First-principles data

[HSE] monoclinic Sr₂FeN₂ [C2/m, monoclinic]: calculated band gap = 1.4 eV
[GW (G₀W₀@r2SCAN)] M'-YTaO₄: calculated band gap = 6.3 eV; vs measured: optical gap = 5.1 eV (at an unstated temperature, from absorption and luminescence, on a powder)
[HSE] Ba2LaIrO6 [C2/m]: calculated band gap = 1.0 eV
[HSE] monoclinic Ba₆Ca₂Ru₃TaO₁₈ [Cm, monoclinic]: calculated band gap = 2.6 eV
[HSE] cubic perovskite SrZrO₃: calculated band gap = 4.9 eV
[HSE] tetragonal AgPbFeF₆ [P4₂nm, tetragonal]: calculated band gap = 3.7 eV
[HSE] K2PtI2Br4 [I4/mmm]: calculated band gap = 1.4 eV
[HSE] monoclinic Zr₂Cr₄Si₃C₃ [C2/c, monoclinic]: calculated band gap = 0.0 eV
[HSE] monoclinic C₁₃H₈Cu₂N₃O₄ [Cc, monoclinic]: calculated band gap = 3.1 eV
[r2SCAN+rVV10] Fr3Cl2F [P-3m1]: calculated band gap = 4.9 eV
[r²SCAN] triclinic AgPH₂Se₄ [P1, triclinic]: calculated band gap = 1.8 eV
[HSE] orthorhombic Y₃GaC₃ [Pmma, orthorhombic]: calculated band gap = 0.0 eV
[HSE] In(NH3)3Cl3 [P-1]: calculated band gap = 5.5 eV
[r2SCAN+rVV10] rhombohedral Ba₃Ta₂S₈ [R3̄m, rhombohedral]: calculated band gap = 2.6 eV
[HSE] rhombohedral Fr₂KGa₃F₁₂ [R3̄m, rhombohedral]: calculated band gap = 7.9 eV
[r²SCAN] monoclinic RbAcPdO₃ [C2/m, monoclinic]: calculated band gap = 0.5 eV
[r2SCAN+rVV10] monoclinic Tl₂HfSb₂O₆ [C2/m, monoclinic]: calculated band gap = 1.0 eV
[r²SCAN] orthorhombic CoNi₁₄Ir [Amm2, orthorhombic]: calculated band gap = 0.0 eV
[r²SCAN] orthorhombic CaZnOS [Pnma, orthorhombic]: calculated band gap = 3.2 eV; vs measured: CaZnOS (P63mc): optical gap = 4.5 eV (the peak of the host exciton's band, not its onset, at 10 K, by luminescence excitation spectroscopy, on a powder)
[GW (G₀W₀@r2SCAN)] orthorhombic Li₂MnBr₄ [Cmmm, orthorhombic]: calculated band gap = 5.7 eV
[r²SCAN] Zr4InC2As [P-6m2]: calculated band gap = 0.0 eV
[r²SCAN] CsLiPdF6 [P312]: calculated band gap = 2.8 eV
[HSE] orthorhombic CsZnScTe₃ [Cmcm, orthorhombic]: calculated band gap = 1.7 eV
[HSE] monoclinic Cs₃KAg₂Sb₂ [Pm, monoclinic]: calculated band gap = 1.6 eV
[HSE] orthorhombic RuRh₂Pt₂ [Immm, orthorhombic]: calculated band gap = 0.0 eV
[HSE] orthorhombic YHf₂N₃ [Immm, orthorhombic]: calculated band gap = 0.0 eV
[HSE] tetragonal Cs₉InO₄ [I4/mcm, tetragonal]: calculated band gap = 0.0 eV
[r²SCAN] monoclinic Y₃Pd₇Si₄ [C2/m, monoclinic]: calculated band gap = 0.0 eV
[HSE] tetragonal Ba₃PbBr₄F₄ [P4mm, tetragonal]: calculated band gap = 4.9 eV
[HSE] LaAlIrO6 [P-31c]: calculated band gap = 1.9 eV
[HSE] monoclinic NbV₃Te₈ [Cm, monoclinic]: calculated band gap = 0.0 eV
[HSE] monoclinic Ba₃O₂Br₂ [C2/m, monoclinic]: calculated band gap = 3.8 eV